At the DFT-PBE level, hcp Re [P63/mmc] shows a longitudinal speed of sound of 5.38 km/s, a transverse speed of sound of 2.90 km/s and a Debye temperature of 391 K. Experimentally, it has a longitudinal speed of sound of 5.36 km/s (298 K), a transverse speed of sound of 2.89 km/s (polycrystal) and a Debye temperature of 421 K (hcp, from elastic constants).
According to r2SCAN+rVV10, covellite CuS has an energy of formation of -0.28 eV per atom. Experiment gives CuS (P63/mmc) a formation enthalpy of -53 kJ/mol (hexagonal).
According to OFR2, YbP [Fm-3m] has a net moment of 0.00 μB per atom.
At the PBE0 level, monoclinic GeP (r2SCAN+rVV10 optimized structure) (remark: it relaxed far from the starting structure) shows a calculated least direct gap of 1.93 eV. When GeP (C2/m) is measured, the band gap is 0.9 eV.
At the vdW-DF-cx level, KEuPSe4 [P21/m] shows an energy of formation of -0.99 eV per atom.
According to optB88-vdW, tetragonal Sn2Mn [No. 140] has a volume of 20.2 Å³ per atom. Measurements on it find a volume of 20.13 Å³/atom (diffraction).
At the OFR2 level, tetragonal BeI2 [No. 142] shows a volume of 33.1 Å³ per atom. In experiments on it, the volume is 33.01 Å³/atom (diffraction).
According to DFT (LDA), γ-AgI (remark: of the electrons alone, at long wavelengths) has a refractive index of 2.43 and a birefringence of 0.000. In the lab, it shows a refractive index of 2.22 (sphalerite, at 589 nm). In the lab, AgI (iodyrite, P63mc) shows a size of the birefringence of 0.01 (single crystal, at 589 nm).
At the BEEF-vdW level, δ-HfN shows a bulk modulus of 269 GPa. As measured, it has a bulk modulus of 306 GPa (rock salt).
According to LAK, IrGe [Pnma] has a lattice constant a of 5.633 Å, a lattice constant b of 3.609 Å and a lattice constant c of 6.358 Å. Experimentally, it has a = 5.611, b = 3.49, c = 6.281 Å (diffraction, on the paper's own axes).
At the r2SCANh level, monoclinic CoPS3 [No. 12] shows a lattice constant a of 5.920 Å, a lattice constant b of 10.270 Å, a lattice constant c of 6.916 Å and a cell angle β of 106.78 degrees. Measurements on CoPS3 (C2/m) find a = 5.901 Å (on the paper's own axes).
According to revPBE+D3, Cs2KMnF6 [Fm-3m] has a volume of 19.8 Å³ per atom.
According to BEEF-vdW, orthorhombic VInO4 has a lattice constant a of 5.826 Å, a lattice constant b of 8.705 Å and a lattice constant c of 6.753 Å. Experimentally, it has a = 5.733, b = 8.501, c = 6.559 Å (powder XRD, on the paper's own axes).
According to r2SCAN+D4, 1T-NiTe2 [P-3m1] has a lattice constant a of 3.851 Å and a lattice constant c of 5.305 Å. When NiTe2 (P-3m1) is measured, a = 3.83, c = 5.25 Å (melonite).
According to RPBE, Laves phase Bi2Rb has a longitudinal speed of sound of 2.25 km/s, a transverse speed of sound of 1.09 km/s and a Debye temperature of 106 K. When it is measured, the Debye temperature is 127 K (single crystal, calorimetric, low-temperature specific heat).
At the PET-OMat (a learned potential that was trained on PBE), at its own relaxed structure and not DFT's level, AlMnCu2 Heusler alloy [No. 225] shows a volume of 13.0 Å³ per atom. Experimentally, it has a volume of 13.17 Å³/atom (diffraction).
At the optB88-vdW level, matlockite-type BaClF [No. 129] shows a volume of 23.2 Å³ per atom. When it is measured, the volume is 23.56 Å³/atom (diffraction).
At the RPBE level, CsCdAuS2 [Cmme] shows a lattice constant a of 7.108 Å, a lattice constant b of 14.663 Å and a lattice constant c of 6.346 Å. Experiment gives it a = 6.583, b = 14.055, c = 6.037 Å (diffraction, on the paper's own axes).
At the DFT-PBE level, α-MnS [No. 225] shows a volume of 16.9 Å³ per atom. Measurements on MnS (Fm-3m) find a volume of 17.82 Å³/atom (diffraction).
According to r2SCAN+rVV10, ZB InAs has an elastic constant C33 of 84.5 GPa, an elastic constant C44 of 38.5 GPa and an elastic constant C66 of 38.5 GPa. In experiments on InAs (F-43m), the C44 is 39.59 GPa.
At the B3LYP level, In2BP3O12 [P63/m] shows a volume of 13.1 Å³ per atom. Experiment gives it a volume of 12.42 Å³/atom (293 K, diffraction).
According to DFT-HSE06, wurtzite AlN [No. 186] (single point on the r2SCAN geometry) (remark: on the structure from r²SCAN) has an electronic permittivity of 4.15. Experiment gives it an electronic permittivity of 4.6.
At the optB88-vdW level, monoclinic In2Li2GeS6 [No. 9] shows a lattice constant a of 12.296 Å, a lattice constant b of 7.110 Å, a lattice constant c of 12.272 Å and a cell angle β of 110.40 degrees. Experiment gives it a = 12.165, b = 7.084, c = 12.131 Å (single crystal, 296 K, single-crystal diffraction, on the paper's own axes).
According to RPBE, monoclinic NbAlCa2O6 [No. 14] has a volume of 11.6 Å³ per atom.
At the G0W0@PBE level, K3Ta2AsSe11 [Cc] (on the r2SCAN+rVV10 structure) shows a calculated least direct gap of 2.19 eV.
At the vdW-DF3-opt2 level, argutite (GeO2) shows an elastic constant C33 of 518 GPa, an elastic constant C44 of 139 GPa and an elastic constant C66 of 241 GPa. As measured, it has a C33 of 599.4 GPa (single crystal, ultrasonics), a C44 of 161.5 GPa (rutile structure, 298 K) and a C66 of 258.4 GPa (single crystal, ultrasonics).
According to r2SCANh, CsCl-type CsI has a Debye temperature of 116 K. Measurements on it find a Debye temperature of 115 K (from elastic constants).
At the HISS level, Magnéli phase V5O9 (structure optimized with r2SCAN+U) shows a calculated band gap of 1.64 eV. When it is measured, the band gap is 0.2 eV.
At the DFT-r2SCAN level, filled skutterudite Fe4PrP12 (remark: 4f moments left out) shows a net moment of 0.00 μB per atom.
According to MACE-MPA-0 (a learned potential that was trained on PBE), at its own relaxed structure and not DFT's, orthorhombic Ir2S3 [No. 60] has a volume of 16.4 Å³ per atom.
According to HSEsol, Al2ZnO4 spinel [No. 227] has a highest phonon at Γ with LO-TO splitting of 850 cm⁻¹.
According to B3LYP, CoGa2O4 [Imma] (on the r2SCAN+U structure) has a calculated band gap of 2.87 eV. In the lab, CoGa2O4 (spinel, Fd-3m) shows a band gap of 3.55 eV.